formula, space group, system, functional, result, experiment
FLuO₂Sr, P3̄m1, -, r²SCAN, volume 14.4 A^3/atom, -
AuKO₂, Cmcm, -, HSE06, theoretical Eg (direct) 3.73 eV, -
InNaO₆Pd₂, Cmcm, -, r²SCAN, mass density 5.22 g/cm³; atomisation energy per atom 3.91 eV/atom, -
HgCdTe2, R3m, -, r²SCAN+rVV10, shear modulus μ 13 GPa; Young's modulus E 36 GPa, -
AgO₃Ta, R3̄c, -, r²SCAN+rVV10, magnetization M 0.00 Bohr magnetons per atom, -
Zr3Nb5N2, P4/nmm, -, r²SCAN, volume 16.1 A^3/atom, -
CuF₈V, P1̄, element: Li, r²SCAN+U, average binding energy Eb of Li in the voids of the host lattice 5.45 eV/atom; average Li intercalation voltage 5.45 V; relative volume change on filling with lithium 4.4 %; inserted Li per f.u. 1; energy above competing phases after full Li insertion 30 meV per atom, -
F₁₂Fe₃K₄, R3̄m, -, PBE, max. atomic moment 3.71 μ_B; saturation magnetization 0.00 T; E(lowest non-FM order) − E(FM) -51 meV per magnetic atom, "net moment = 0.285 μB/atom (at 10 K, by magnetisation and neutron diffraction, on a powder)"